First-principles data

| Crystal | Symmetry | Theory | Magnetic moment per atom [μB per atom] | measured |
|---|---|---|---|---|
| Sr2YGaCr2O7 | Ima2 | r²SCAN+U | 0.00 | - |
| NaPuAs₂O₇ | #1 | r²SCAN+U | 0.00 | - |
| sodium molybdenum oxide NaMo₃O₈ | #12 | r²SCAN+U | 0.00 | - |
| Ti6Pt5Cu | C2/m | DFT (r2SCAN) | 0.00 | - |
| La₂YRh intermetallic | #62 | DFT (r2SCAN) | 0.13 | - |
| Sr2PtGa | P21/m | DFT (r2SCAN) | 0.08 | - |
| lanthanum cobalt rhenium oxide La₅CoRe₃O₁₆ | #2 | r²SCAN+U | 0.04 | saturation moment per atom = 0.052 μB (powder, in a saturating field, 2 K, SQUID magnetization at 5 T) |
| Li₂PuSbS₄ | #10 | DFT (r2SCAN) | 0.00 | - |
| yttrium manganese aluminum carbide Y₂MnAlC | #123 | DFT (r2SCAN) | 0.00 | - |
| barium indium zirconium selenide Ba₂InZrSe₅ | #36 | r²SCAN+rVV10 | 0.00 | - |
| nickel copper arsenide Ni₁₄CuAs | #38 | DFT (r2SCAN) | 0.54 | - |
| MnRuRhAl | F-43m | DFT (r2SCAN) | 0.00 | - |
| ZrGaAl6 | Cmmm | DFT (r2SCAN) | 0.00 | - |
| Eu₂O₂Te | #139 | DFT (r2SCAN) | 2.44 | - |
| radium manganese oxide RaMnO₂ | #152 | r²SCAN+U | 0.00 | - |
| Co₃Ni₂Ga₃ intermetallic | #6 | DFT (r2SCAN) | 0.66 | - |
| Co5NiGa6 | Cmmm | DFT (r2SCAN) | 0.00 | - |
| YCo intermetallic | #166 | r²SCAN+rVV10 | 0.00 | YCo (amorphous): saturation moment per atom = 0.3 μB (film, 4.2 K) |
| copper nickel chromium selenide Cu₂NiCr₃Se₈ | #166 | DFT (r2SCAN) | 0.00 | - |
| K2PbVCl8 | P2/m | r²SCAN+U+rVV10 | 0.00 | - |
| NiS2F2 | P-1 | r²SCAN+rVV10 | 0.00 | - |
| C₂H₈CoMoN₂O₄ | #14 | r²SCAN+rVV10 | 0.17 | - |
| Cr₄Ga intermetallic | #87 | DFT (r2SCAN) | 0.00 | - |
| IrPt₃ intermetallic | #166 | DFT (r2SCAN) | 0.00 | - |